First-principles data

TaCsAs2O8 (C2/m), +1% equibiaxial strain in (010) by PBEsol (remark: doubtful) → m_h* (harmonic average over directions) 3.794 m0
tetragonal YNbO4 (I41/a), +2% biaxial strain in the (001) plane, other dimensions held by PBEsol → theoretical band gap 3.80 eV; vs lab value: YNbO4 (C2/c): optical gap = 4.4 eV (at an unstated temperature, from Tauc plots of transmittance, on a single crystal)
ordered Zr0.75Ti0.25Bi (P3m1) by HSE06 → lowest zone-center optical phonon frequency (negative if imaginary) 66.74 cm^-1
Tl3ZnAsSe4 (P1), -0.5% equibiaxial strain in (001) by HSEsol → theoretical direct gap E_g,dir 0.665 eV
K3Na2AuO2Te (P-4m2), -2% biaxial strain in the (001) plane by HLE17 → m_e* 0.68 m0
CoZr2As2 (P6_3/mmc) by r2SCAN → compression modulus 143 GPa
C4I2F6Te (C2/c) by r²SCAN+D3(BJ) → mean atomic volume 21.0 A^3/atom
InScK2O4 (P-6m2), +1% equibiaxial strain in (0001) by r2SCAN → m_e* 0.50 m0
orthorhombic copper germanium selenide (Imm2) by PBEsol → theoretical band gap 0.00 eV; vs lab value: band gap = 0.78 eV
Al5Ni6Si (Cmmm) by r²SCAN+rVV10 → formation energy from the elements -0.64 eV/atom
Ga7P2AsSb4 (R3m) by PET-OMAD-S (machine-learned potential) → formation energy from the elements -0.17 eV/atom
HgZnCu4Ge2S2Se6 (Cm), +1.5% equibiaxial strain in (001) by HSE06 → theoretical direct gap E_g,dir 0.757 eV
Al9NbTi2 (C2/m) by PBEsol → DOS within ~0.4 eV of E_F 0.359 states/eV per atom
GaCuMg4 (I422), 2 GPa by r2SCAN → optical reflectivity at a wavelength of 589 nm 79.20 %, refractive index at a wavelength of 589 nm 1.721, absorption index k at 589 nm 5.069, refractive index at a wavelength of 193 nm 0.364, absorption index k at 193 nm 1.714
Cd5OSe4 (I-4m2) by r2SCAN → elastic stiffness coefficient c13 52.60 GPa, elastic stiffness coefficient c33 59.96 GPa, elastic stiffness coefficient c44 18.51 GPa, Poisson's ratio from the Hill-averaged bulk and shear moduli 0.385, speed of sound (longitudinal, polycrystalline) 3.685 km/s, transverse wave speed c_T in a polycrystalline solid 1.593 km/s
Al4CoNi (P3m1) by PBEsol → mean atomic volume 13.4 A^3/atom
RhK2CsO2 (I4/mmm), +2% equibiaxial strain in (001) by r2SCAN → maximum site-projected spin moment 1.397 Bohr magnetons, strain energy 2.591 meV/atom, ⟨σ_∥⟩ (tension positive) 0.984 GPa
In2Pt5Sc (I4/mmm), -0.75% equibiaxial strain in (001) by r2SCAN → lattice strain perpendicular to the (001) planes 0.929 %
TaHf2VSi4 (Pmmm), 6 GPa by r2SCAN → mean atomic volume 15.2 A^3/atom
Ga4InP2As3 (Imm2), -4.5% equibiaxial strain in (001) by PET-OMAD-S (machine-learned potential) → mean atomic volume 21.6 A^3/atom
LaScPtPdZn4 (Amm2) by r²SCAN+rVV10 → formation energy from the elements -0.61 eV/atom
Li4Ge2S5O (Cm) by PBEsol → theoretical band gap 0.54 eV
ordered Sn1.5Si1.5N4 (C2) by mBEEF (remark: doubtful) → m_h* (harmonic average over directions) 1.612 m0
PbTl2Ge2Te4 (C2/m) by SevenNet-0 (machine-learned potential) → formation energy from the elements -0.24 eV/atom
hcp Fe (P63/mmc), +3% uniaxial strain along [1-100], other dimensions held by PBEsol → DOS within ~0.2 eV of E_F 1.216 states/eV per atom, Fermi velocity averaged over the Fermi surface 3.574 10⁵ m/s, strain energy 15.79 meV/atom, σ (uniaxial, tension positive) 16.30 GPa
AlMn2WB4 (Pmmm), with the lattice vectors of CrMn2AlB4 by r2SCAN → magnetic moment per atom 0.36 Bohr magnetons per atom
Ga2AgCo4Fe (P4/mmm), with the lattice vectors of FeRh4AgGa2 by SCAN+rVV10 → DOS within ~0.2 eV of E_F 0.626 states/eV per atom, spin polarization around the Fermi energy -45.53 %, maximum site-projected spin moment 3.029 Bohr magnetons
Fe6HfGe6 (P6/mmm), -2.4% equibiaxial strain in (10-10) by WC → magnetic moment per atom 0.50 Bohr magnetons per atom
TlLaS2 (R-3m) by MACE-MPA-0 (machine-learned potential) → shear modulus (VRH average) 20.03 GPa, Young's modulus (Voigt–Reuss–Hill average) 51.31 GPa, elastic stiffness coefficient c11 74.38 GPa, elastic stiffness coefficient c12 24.35 GPa, elastic stiffness coefficient c13 25.53 GPa, elastic stiffness coefficient c33 55.23 GPa
IrRbAsO6 (P312) by PBEsol (remark: doubtful) → formation energy from the elements -1.17 eV/atom
CaBiSe2Br (C2/m), +0.75% biaxial strain in the (001) plane by r2SCAN → a-axis lattice constant 14.05 Å, unit-cell parameter b 4.208 Å, unit-cell edge length c 10.52 Å, mass density 5.205 g cm⁻³, mean nearest-neighbour distance 2.811 Å, d_min(Se–first shell) 2.717 Å
CdGeO3 (cadmium metagermanate) (R-3c), 5 GPa by PBEsol → m_h* (harmonic average over directions) 1.889 m0